formula  symmetry  system  method  remark  result  lab value
MnFe$_{3}$PtNi$_{3}$  Imm2  -0.5% biaxial strain in the (001) plane  r2SCAN  -  unit cell dimension a 3.691 Å; lattice parameter b 3.707 Å; c-axis length 14.21 Å; density ρ 10.14 g/cm³; mean nearest-neighbor separation 2.528 Å; shortest Fe–neighbor distance in the first coordination shell 2.500 Å  -
La2FeRhGe4  Amm2  -  r2SCAN  -  unit cell dimension a 4.180 Å; lattice parameter b 4.261 Å; c-axis length 17.91 Å; density ρ 7.567 g/cm³; mean nearest-neighbor separation 2.624 Å; shortest La–neighbor distance in the first coordination shell 3.221 Å  -
Co$_{8}$P$_{8}$Te$_{5}$Se$_{3}$  P1  -  HSE06  -  unit cell dimension a 5.714 Å; lattice parameter b 5.819 Å; c-axis length 11.46 Å; density ρ 6.944 g/cm³; mean nearest-neighbor separation 2.289 Å; shortest Se–neighbor distance in the first coordination shell 2.347 Å  -
Zr4VC3N2  R-3m  -  PBEsol  -  unit cell dimension a 3.209 Å; c-axis length 38.92 Å; density ρ 6.886 g/cm³; mean nearest-neighbor separation 2.245 Å  -
Ba$_{7}$Y$_{3}$O$_{2}$  Cmmm  -  PBEsol  -  unit cell dimension a 5.437 Å; lattice parameter b 27.97 Å; c-axis length 5.576 Å; density ρ 4.935 g/cm³; mean nearest-neighbor separation 2.947 Å  -
C$_{28}$H$_{14}$O$_{6}$  P2$_{1}$/c  at 2 GPa  r²SCAN+D3(BJ)  -  unit cell dimension a 6.739 Å; lattice parameter b 7.453 Å; c-axis length 17.10 Å; density ρ 1.764 g/cm³; mean nearest-neighbor separation 1.178 Å; shortest C–neighbor distance in the first coordination shell 1.078 Å  -
Y$_{2}$WMoSi$_{2}$C  Cm  -  r2SCAN  -  unit cell dimension a 11.07 Å; lattice parameter b 3.833 Å; c-axis length 7.130 Å; density ρ 7.094 g/cm³; mean nearest-neighbor separation 2.305 Å; β (conventional cell) 125.6 deg  -
CaPt$_{2}$GaPb  P4/nmm  -1.6% biaxial strain in the (001) plane  r2SCAN  -  unit cell dimension a 4.151 Å; c-axis length 12.13 Å; density ρ 11.24 g/cm³; mean nearest-neighbor separation 2.748 Å; shortest Ga–neighbor distance in the first coordination shell 2.544 Å; maximum first-shell Ga–neighbour separation r$_{max}$ 2.544 Å  -
Cd2SnSiAs4  I-42m  -  r2SCAN  -  unit cell dimension a 5.833 Å; c-axis length 12.29 Å; density ρ 5.333 g/cm³; mean nearest-neighbor separation 2.479 Å  -
Ni$_{8}$AuInSn$_{2}$  P3m1  at 16 GPa  r2SCAN  -  unit cell dimension a 4.078 Å; c-axis length 10.32 Å; density ρ 11.38 g/cm³; mean nearest-neighbor separation 2.465 Å; shortest In–neighbor distance in the first coordination shell 2.577 Å; maximum first-shell In–neighbour separation r$_{max}$ 3.018 Å  -
CoCrRhSe$_{4}$  Cm  spins parallel  PBEsol  -  unit cell dimension a 12.18 Å; lattice parameter b 3.545 Å; c-axis length 6.061 Å; density ρ 7.545 g/cm³; mean nearest-neighbor separation 2.398 Å  -
Hf$_{2}$VIn  P4/mmm  -  r2SCAN  -  unit cell dimension a 3.387 Å; c-axis length 6.843 Å; density ρ 11.05 g/cm³; mean nearest-neighbor separation 2.891 Å; shortest Hf–neighbor distance in the first coordination shell 2.835 Å; maximum first-shell Hf–neighbour separation r$_{max}$ 3.387 Å  -
ScBiS$_{3}$  R3c  +1% biaxial strain in the (0001) plane  HSE06  -  unit cell dimension a 6.895 Å; c-axis length 17.66 Å; density ρ 4.798 g/cm³; mean nearest-neighbor separation 2.600 Å; shortest Bi–neighbor distance in the first coordination shell 2.729 Å; maximum first-shell Bi–neighbour separation r$_{max}$ 2.913 Å  -
C6H9N3S2  P21  -2.4% biaxial strain in the (001) plane  r²SCAN+D3(BJ)  -  unit cell dimension a 5.957 Å; lattice parameter b 7.276 Å; c-axis length 10.21 Å; density ρ 1.406 g/cm³; mean nearest-neighbor separation 1.177 Å; shortest S–neighbor distance in the first coordination shell 1.671 Å  -
MgGaAlSe$_{2}$TeS  P1  P1 order with 100% unlike pairs  HSE06  -  unit cell dimension a 5.803 Å; lattice parameter b 5.885 Å; c-axis length 6.687 Å; density ρ 3.931 g/cm³; mean nearest-neighbor separation 2.386 Å  -
In$_{7}$GaP$_{5}$Sb$_{3}$  R3m  -0.75% biaxial strain in the (0001) plane  r2SCAN  -  unit cell dimension a 4.274 Å; c-axis length 85.09 Å; density ρ 5.156 g/cm³; mean nearest-neighbor separation 2.567 Å; shortest Ga–neighbor distance in the first coordination shell 2.363 Å; maximum first-shell Ga–neighbour separation r$_{max}$ 2.632 Å  -
C30H15IN9  P1  -  rVV10  -  unit cell dimension a 7.027 Å; lattice parameter b 7.522 Å; c-axis length 13.51 Å; density ρ 1.602 g/cm³; mean nearest-neighbor separation 1.189 Å; shortest I–neighbor distance in the first coordination shell 2.112 Å  a = 7.074, b = 7.817, c = 13.842 Å (single crystal, 293 K, single-crystal X-ray diffraction, on the paper's own axes)
TaWIr$_{6}$  P$\bar{6}$m2  +1% biaxial strain in the (0001) plane  r2SCAN  -  unit cell dimension a 5.596 Å; c-axis length 4.398 Å; density ρ 21.14 g/cm³; mean nearest-neighbor separation 2.724 Å; shortest Ta–neighbor distance in the first coordination shell 2.748 Å; maximum first-shell Ta–neighbour separation r$_{max}$ 2.798 Å  -
In$_{5}$GaAlP$_{7}$  R3m  +2.4% biaxial strain in the (0001) plane  r2SCAN  -  unit cell dimension a 4.183 Å; c-axis length 69.32 Å; density ρ 4.209 g/cm³; mean nearest-neighbor separation 2.492 Å; shortest Al–neighbor distance in the first coordination shell 2.356 Å; maximum first-shell Al–neighbour separation r$_{max}$ 2.503 Å  -
NbRu$_{3}$O$_{8}$  C2/m  +1% biaxial strain in the (001) plane  r2SCAN  -  unit cell dimension a 9.303 Å; lattice parameter b 6.181 Å; c-axis length 4.549 Å; density ρ 6.655 g/cm³; mean nearest-neighbor separation 1.970 Å; shortest Nb–neighbor distance in the first coordination shell 1.986 Å  -
ZnY$_{2}$Pd$_{3}$  P4/mmm  -2% biaxial strain in the (001) plane  r2SCAN  doubtful: the k-mesh, or the interpolation on it, may be too coarse  unit cell dimension a 3.364 Å; c-axis length 9.937 Å; mean nearest-neighbor separation 2.856 Å; shortest Pd–neighbor distance in the first coordination shell 2.727 Å; maximum first-shell Pd–neighbour separation r$_{max}$ 2.997 Å; strain component in the direction normal to (001) 2.959 %  -
Ba$_{2}$Au$_{2}$Zn  C2/m  +0.8% biaxial strain in the (001) plane  r2SCAN  -  unit cell dimension a 12.25 Å; lattice parameter b 4.607 Å; c-axis length 12.15 Å; density ρ 7.955 g/cm³; mean nearest-neighbor separation 2.952 Å; shortest Ba–neighbor distance in the first coordination shell 3.343 Å  -
orthorhombic antimony trisulfide  -  +1.5% uniaxial strain along [001]  r²SCAN+D3(BJ)  -  unit cell dimension a 11.39 Å; lattice parameter b 3.823 Å; c-axis length 11.32 Å; density ρ 4.575 g/cm³; mean nearest-neighbor separation 2.501 Å; shortest Sb–neighbor distance in the first coordination shell 2.465 Å  Sb2S3 (Pnma): a = 11.334 Å (powder XRD, on the paper's own axes); unstrained Sb2S3 (black, Pnma): density = 4.6 g/cm³ (298 K)
Ta$_{3}$WTi$_{2}$C$_{6}$  P$\bar{3}$m1  +1% uniaxial strain along [11-20]  r2SCAN  -  unit cell dimension a 3.120 Å; c-axis length 15.19 Å; density ρ 11.53 g/cm³; mean nearest-neighbor separation 2.191 Å; shortest Ti–neighbor distance in the first coordination shell 2.185 Å; maximum first-shell Ti–neighbour separation r$_{max}$ 2.210 Å  -